DFT results

[GGA-PBE] WGeSi (I4mm), -2.4% uniaxial strain along [110]: cell volume per atom = 14.3 Å³ per atom
[BLYP] orthorhombic NbW (Cmmm): cell volume per atom = 17.6 Å³ per atom
[r2SCAN+rVV10] NaTiO3 (P4mm): cell volume per atom = 12.8 Å³ per atom
[PET-OMat-S (machine-learned potential)] AlBN2 (Cm), +0.5% biaxial strain in the (001) plane: cell volume per atom = 8.9 Å³ per atom
[r²SCAN] Ga2PSb (P3m1): cell volume per atom = 24.4 Å³ per atom
[GGA-PBE] orthorhombic TaNbB2 (Amm2), uniaxially strained by +2% along [100]: cell volume per atom = 11.6 Å³ per atom
[GGA-PBEsol] NbRu2Co (P4/mmm): cell volume per atom = 13.4 Å³ per atom
[PET-OMat-S (machine-learned potential)] FePtPdNi (Pmmm), +2.4% biaxial strain in the (100) plane: cell volume per atom = 13.8 Å³ per atom
[PET-MAD-S 1.6 (machine-learned potential)] high-temperature LaIr2Si2, uniaxially strained by +2% along [001]: cell volume per atom = 17.8 Å³ per atom; vs experimental value: unstrained LaIr2Si2 (I4/mmm): volume = 17.18 Å³/atom (diffraction)
[PET-MAD-S 1.6 (machine-learned potential)] monoclinic Pd2TeSeS2 (Pc), uniaxially strained by +3.6% along [001]: cell volume per atom = 23.7 Å³ per atom
[GGA-PBE] rhombohedral LaBiAl2O6 (R32), -1.5% equibiaxial strain in (0001): cell volume per atom = 10.9 Å³ per atom
[PBEsol+U] orthorhombic TiSiO4 (titanium orthosilicate) (Cmmm): cell volume per atom = 9.1 Å³ per atom
[GGA-PBE] rhombohedral Pb4CdSeTe4 (R3m): cell volume per atom = 32.9 Å³ per atom
[GGA-PBE] monoclinic InGa3O6 (Cm), uniaxially strained by +1.6% along [001]: cell volume per atom = 12.0 Å³ per atom
[GGA-PBE] TaV2Fe9 (P4/mmm): cell volume per atom = 12.1 Å³ per atom
[GGA-PBE] tetragonal In7AlP8 (P-42m): cell volume per atom = 25.6 Å³ per atom
[PET-OMAD-S (machine-learned potential)] tetragonal KO4Cl (I41/a): cell volume per atom = 15.1 Å³ per atom; vs experimental value: KO4Cl (Pnma): volume = 14.80 Å³/atom (120 K, diffraction)
[GGA-PBEsol] tetragonal FeCo2IrAl8 (P4/mmm), under 4 GPa: cell volume per atom = 14.8 Å³ per atom
[GGA-PBE] rock-salt hafnium mononitride (Fm-3m): cell volume per atom = 11.6 Å³ per atom; vs experimental value: volume = 11.53 Å³/atom (diffraction)
[rev-vdW-DF2] gamma-GeTe (Pnma), -1% biaxial strain in the (001) plane: cell volume per atom = 26.5 Å³ per atom; vs experimental value: unstrained GeTe (Fm-3m): volume = 27.16 Å³/atom (diffraction)
[LDA] 1T-vanadium(IV) telluride (P-3m1) (remark: doubtful): cell volume per atom = 22.9 Å³ per atom; vs experimental value: VTe2 (C2/m): volume = 24.47 Å³/atom (diffraction)
[revPBE] Ge3Si3N8 (R-3m): cell volume per atom = 9.4 Å³ per atom
[MACE-MPA-0 (machine-learned potential)] monoclinic Cs2Pb2Cl3Br3 (Cm): cell volume per atom = 41.1 Å³ per atom
[AM05] marcasite-type RuP2 (Pnnm): cell volume per atom = 14.2 Å³ per atom; vs experimental value: volume = 14.42 Å³/atom (diffraction)